First-principles data

formula	space group	theory	remark	cell volume per atom [A^3/atom]	lab value
RbCuZrS3	Cmcm	BEEF-vdW	-	23	-
PdGa	P213	LAK	-	16	volume = 14.68 Å³/atom (295 K, diffraction)
Cu3PS4	Pmn21	OFR2	-	17	volume = 17.52 Å³/atom (diffraction)
L12 TaRh3	Pm-3m	HSE06+D3	-	14	volume = 14.38 Å³/atom (diffraction)
OsO2	P42/mnm	DFT (PBE)	-	11	volume = 10.75 Å³/atom (diffraction)
Bi12SiO20	I23	r2SCAN meta-GGA	-	16	volume = 15.63 Å³/atom (diffraction)
ilmenite CoTiO3	-	vdW-DF2	-	11	volume = 10.31 Å³/atom (diffraction)
chalcopyrite CuGaSe2	-	r²SCAN-L	-	22	volume = 21.76 Å³/atom (293 K, diffraction)
Cu2O(SO4)	C2/m	RPBE	-	13	volume = 11.94 Å³/atom (diffraction)
double perovskite Ba2NiWO6	-	MS2	-	13	volume = 13.11 Å³/atom (diffraction)
TiBr4	Pa-3	B3LYP	it relaxed far from the starting structure	176	volume = 35.67 Å³/atom (diffraction)
scheelite-type SrMoO4	-	vdW-DF3-opt2	-	15	volume = 14.71 Å³/atom (diffraction)
BaHgS2	Pmc21	rVV10	-	29	volume = 27.86 Å³/atom (296 K, diffraction)
ZrPd	Cmcm	revTPSS	-	19	-
Ba2GdInTe5	Cmc21	LAK	-	39	volume = 35.32 Å³/atom (153 K, diffraction)
Y-211 (BaY2CuO5)	-	r²SCAN0	-	13	volume = 13.65 Å³/atom (diffraction)
ThOSe	P4/nmm	LAK	-	20	volume = 19.10 Å³/atom (diffraction)
Bi2I4O13	P212121	DFT (PBE)	-	17	volume = 15.62 Å³/atom (163 K, diffraction)
SiB6	Pm-3m	HSE06 hybrid DFT	-	10	volume = 10.06 Å³/atom (diffraction)
layered Cs3Sb2I9	-	r2SCAN meta-GGA	-	47	volume = 46.04 Å³/atom (diffraction)
cristobalite-type BPO4	I-4	optB86b-vdW	-	10	volume = 10.38 Å³/atom (diffraction)
LuAu2	I4/mmm	RPBE	-	21	-
chalcanthite (CuSO4·5H2O)	-	HSE06 hybrid DFT	-	9	volume = 8.72 Å³/atom (diffraction)
hexagonal Pd2Ge	P-62m	BEEF-vdW	-	16	-